Compound	Symmetry	Case	Method	Remark	Result	measured
orthorhombic Au3Sb	Pmmn, orthorhombic	-	DFT-PBEsol	-	atomic volume 19.0 A^3/atom	-
tetragonal CaMnAsBi	I4/mmm, tetragonal	-	DFT-PBE	-	calculated density 6.420 g/cc; average nearest-neighbor distance 2.871 Å; unit-cell edge length a 4.333 Å; unit-cell parameter c 20.88 Å; avg. NN distance at the Ca site (12 neighbors) 3.360 Å	-
cubic Mo3Ag	Pm-3n, cubic	-	PET-OMAD-S (machine-learned potential)	-	minimum optical phonon frequency ω_min at the Γ point (imaginary modes negative) 91.86 cm^-1	-
cubic KNbO3	Pm-3m, cubic	-0.8% uniaxial strain along [111]	DFT-PBE	-	atomic volume 12.9 A^3/atom	unstrained KNbO3 (P4mm): volume = 12.98 Å³/atom (diffraction)
tetragonal ordered Hf0.5Zr0.5O2	I41/a, tetragonal	-	DFT-PBE	doubtful	minimum Zr–neighbor distance d_min 2.061 Å	-
NaBiSeTe	P3m1	-	DFT-PBE	-	atomic volume 37.0 A^3/atom	-
tetragonal In2AlP3	I-4m2, tetragonal	-	HSE06@PBE	-	calculated minimum direct band gap 2.091 eV	-
trigonal CoNi2Cu	P3m1, trigonal	-	MACE-MPA-0 (machine-learned potential)	-	atomic volume 11.1 A^3/atom	-
trigonal ordered Ga0.5Al0.5As	P3m1, trigonal	-	DFT-PBE	-	calculated density 4.326 g/cc; average nearest-neighbor distance 2.483 Å; unit-cell edge length a 4.049 Å; unit-cell parameter c 6.664 Å; avg. NN distance at the As site (4 neighbors) 2.486 Å	-
trigonal TiCrN2	P3m1, trigonal	-	PET-OMat-S (machine-learned potential)	-	heat of formation -1.11 eV per atom	-
C	-	sheet, -3% biaxial strain in its plane	DFT-PBE	-	strain energy per atom 65.19 meV per atom; mean normal membrane stress (tension positive) -13.81 N/m	-
orthorhombic GaAl2AsSb2	Imm2, orthorhombic	at 3 GPa	DFT (r2SCAN)	-	minimum optical phonon frequency ω_min at the Γ point (imaginary modes negative) 65.54 cm^-1	-